Computed values

PtNiCuAl3 [P4mm] was studied in PBEsol, where its heat of formation equals -0.62 eV/atom. Within PBE0, CdZnW2O8 [P2] (biaxially strained by +0.8% in the (100) plane) is found to have a computed lowest direct bandgap of 5.034 eV. Within HSE06@PBE, BePdF6 [R-3] is found to have a computed band gap Eg of 3.62 eV. Within LDA, InAl2Sb3 [P3m1] is found to have a CBM effective mass of 0.04 mₑ. Experiment gives KF (cubic, Fm-3m) at ambient pressure a density of 2.48 g/cm³ (298 K). Experiment gives KF (sodium chloride structure, Fm-3m) at ambient pressure a = 5.33 Å (298 K). Within r²SCAN, rock-salt potassium fluoride (4 GPa) is found to have a lattice constant a of 5.161 Å, a density of 2.807 g/cm3, a mean nearest-neighbour (NN) spacing of 2.581 Å, a minimum distance from F to its nearest neighbors of 2.581 Å, a maximum first-shell bond length around fluorine of 2.581 Å and a volumetric change of -8.495 %. MnNi3 [Pm-3m] (biaxially strained by +1.6% in the (110) plane) was studied in LDA (remark: doubtful), where its density of states at the Fermi level equals 1.515 states/eV per atom. Ta2Mo4CN5 [P3m1] (biaxially strained by -1% in the (0001) plane) was studied in r²SCAN, where its near-Fermi-level density of states (DOS, window half-width ≈ 0.4 eV) equals 0.368 states/eV per atom. Within PBEsol, InGaN2 [P3m1] (-2% [11-20] uniaxial strain) is found to have a cell volume per atom of 13.3 A^3/atom. Experimentally, unstrained WS2 (2H, P63/mmc) has a band gap of 1.4 eV (bulk, indirect). Within HSE06@PBE, WS2 [P63/mmc] (-0.75% uniaxial strain along [1-100]) is found to have a computed band gap Eg of 1.34 eV. In the lab, unstrained CdZnSe2 (alloy, F-43m) shows a band gap of 2.1 eV (experimental value quoted from Adachi's 2009 compilation). Within r²SCAN+rVV10, CdZnSe2 [P-4m2] (+1% biaxial strain in the (001) plane) is found to have a computed band gap Eg of 1.25 eV. Within PBE, CrFe3O6 [R3] (biaxially strained by -1% in the (0001) plane) is found to have a magnetic moment of 0.20 μB/atom. When Ni (Fm-3m) is measured, the ordered moment is 0.6 μB (for Ni, reduced to saturation at 0 K). Within LDA, Ni (nickel) is found to have a near-Fermi-level density of states (DOS, window half-width ≈ 0.2 eV) of 1.625 states/eV per atom, an average Fermi velocity of 2.919 10⁵ m/s, a degree of spin polarisation around EF of -78.18 % and a largest atomic spin magnetic moment of 0.611 Bohr magnetons. Within PBE, Hf2Ni2Al [P4/mbm] (biaxially strained by -0.8% in the (001) plane) is found to have a relative change in the (001) interplanar spacing of 1.079 %. In experiments on SrNiO2 (Cmcm), the volume is 14.34 Å³/atom (diffraction). Within PET-OMat-S (machine-learned potential), SrNiO2 [Pnma] is found to have a cell volume per atom of 13.3 A^3/atom. Within MACE-MPA-0 (machine-learned potential), HgBe2S3 [P6_3mc] is found to have a cell volume per atom of 17.9 A^3/atom. Within PBE, In2Ga2NAs3 [R3m] is found to have a heat of formation of -0.12 eV/atom.